Task: estimate the revTPSS result for monoclinic GeP in #12.
Answer: theoretical least direct gap 1.04 eV
Experiment gives GeP (C2/m) a band gap of 0.9 eV.

Q: What does PBE0 give for Cs2HgCl4 in #62?
A: The theoretical band gap is 5.17 eV.

Q: What does vdW-DF3-opt2 give for fcc Rh?
A: The longitudinal speed of sound is 6.30 km/s, the transverse speed of sound is 3.61 km/s and the Debye temperature is 496 K.
Measurements on Rh (Fm-3m) find a longitudinal speed of sound of 6190 m/s, a transverse speed of sound of 3470 m/s and a Debye temperature of 478 K (from the low-temperature heat capacity, on a sample of 99.98% purity).

Task: estimate the revPBE+D3 result for orthorhombic BiTaO4.
Answer: volume 13.9 Å³/atom
In the lab, it shows a volume of 13.72 Å³/atom (diffraction).